## SrN₂ (C2/c, no. 15)
r²SCAN results
volume: 15.3 Å³/atom

## AlGa₃AsSb₂P (Pm, no. 6)
HSE06 results
volume: 25.1 Å³/atom

## GeO2 (Ama2)
r²SCAN results
volume: 16.3 Å³/atom
lab value: GeO2 (P42/mnm): volume 9.26 Å³/atom (diffraction)

## RuTa₂ (I4/mmm, no. 139)
r²SCAN results
volume: 16.5 Å³/atom

## Al₃CoTi₂ (R3̄m, no. 166)
SevenNet-l3i5 (machine-learned potential) results
volume: 14.7 Å³/atom

## PtTaSe₃Te (Cm, no. 8), -3.6% (100) biaxial strain
vdW-DF-cx results
volume: 22.5 Å³/atom

## Hf2Mn3Fe (R-3m)
HSE06 results
remark: doubtful
volume: 17.3 Å³/atom

## Ni4In5Sn3 (P-43m)
SCAN results
volume: 19.2 Å³/atom

## L12 Ni3Ge (Pm-3m)
PET-OMat-S (machine-learned potential) results
volume: 11.4 Å³/atom

## HgNiYSi₂ (I4̄m2, no. 119)
r²SCAN results
volume: 17.3 Å³/atom

## Zn₄Au₄Y₂CaSr (C2/m, no. 12)
SG4 results
volume: 21.6 Å³/atom

## NaLiH₆PtO₆ (P3, no. 143)
HSE06+D3 results
volume: 8.0 Å³/atom

## BiIn₂YSeS₃ (Pm, no. 6)
PET-OMAD-S (machine-learned potential) results
volume: 25.7 Å³/atom

## NbV (Fd3̄m, no. 227)
BEEF-vdW results
volume: 15.9 Å³/atom

## CoLaSr (Cmcm, no. 63)
vdW-DF results
volume: 32.4 Å³/atom

## Cd₂MgTe₃ (Cmc2₁, no. 36)
r²SCAN+D4 results
volume: 34.3 Å³/atom

## FeCo2Ga (Fm-3m), +0.8% biaxial strain in the (001) plane
HSE03 results
volume: 12.1 Å³/atom
lab value: unstrained FeCo2Ga (Fm-3m): volume 11.80 Å³/atom (diffraction)

## GeAsSe (Pnna), +2.25% uniaxial strain along [010]
r²SCAN+D3(BJ) results
volume: 25.9 Å³/atom
lab value: unstrained GeAsSe (Pnna): volume 24.94 Å³/atom (diffraction)

## Lu₂O₂HF (R3m, no. 160)
PBE0-1/3 results
volume: 12.2 Å³/atom

## delta-SnAu
r²SCAN+D3(BJ) results
volume: 22.4 Å³/atom
lab value: volume 22.35 Å³/atom (diffraction)

## In₅N₂As₃ (R3m, no. 160), at a pressure of 3 GPa
HSE03 results
volume: 22.0 Å³/atom

## ZnPt₂Sc₂ (C2/m, no. 12)
MACE-MPA-0 (machine-learned potential) results
volume: 18.4 Å³/atom

## AuAgSr₂O₄ (C2/m, no. 12)
TM results
volume: 15.6 Å³/atom

## InVF₃ (Pm3̄m, no. 221), -2% (111) biaxial strain
r²SCAN results
volume: 14.4 Å³/atom

## In₂BaO₄ (P2₁/m, no. 11)
PBEsol results
volume: 15.6 Å³/atom
lab value: In2BaO4 (P21/c): volume 14.68 Å³/atom (diffraction)

## Zn₂SnPbTe₄ (I4̄, no. 82)
HSE06 results
volume: 36.8 Å³/atom

## Ti₄Zr₄SiGe₃ (I4mm, no. 107)
r²SCAN+SOC results
volume: 18.0 Å³/atom

## La4Hg3Zn (P4/mmm), at 8 GPa
HISS results
volume: 26.0 Å³/atom

## NbY₆Se₁₂ (R3̄, no. 148)
HSE06 results
volume: 26.6 Å³/atom

## CuAg₂AsS₄ (I4̄2m, no. 121)
HISS results
volume: 21.2 Å³/atom

## SnAgCa (C2, no. 5)
r²SCAN results
volume: 24.5 Å³/atom

## Sn₃Rh₄Nb₄Sb (P4̄3m, no. 215), -0.5% (111) biaxial strain
r²SCAN results
volume: 19.5 Å³/atom